DFT results

Ca2V2O7 (P-1), interstitial Na; r²SCAN; interstitial sodium binding energy: 0.39 eV; single-Na insertion potential: 0.39 V; effective volume of one added sodium atom: 16.0 Å³; change in total cell magnetisation on addition of one sodium atom: 1 μB
Ni2SiO4 (Fd-3m), (100) surface, another cut; r2SCAN+U (remark: may be polar); surface energy per unit area: 2.41 J/m^2
InSiS3 (P-31m); HSE06; atomic volume: 25.4 Å^3/atom
LiAg3Mn2O6 (C2/m); r2SCAN+U; ΔHf: -1.40 eV per atom
MgB9N (R-3m); the study of doping limits (r2SCAN, against HSE06's band edges); n-type dopability limit below the conduction-band minimum (CBM): 0.04 eV; VBM-referenced Fermi energy at the hole-doping limit: -0.57 eV; lesser of the p-type doping limit above EV and the n-type doping limit below EC: -0.57 eV
CsCuMgS2 (Cmme); a hybrid's calculation of manganese's light (HSE06 ΔSCF on r2SCAN+U's structure, scaled to measurement); emission energy Eem of Mn²⁺: 2.082 eV
Zn2GaO2N (Cmc2_1); DD-RSH-CAM; computed DD-RSH-CAM band gap: 3.48 eV
YOsB4(120) slab (Pbam); r2SCAN+rVV10; surface energy per unit area: 3.02 J/m^2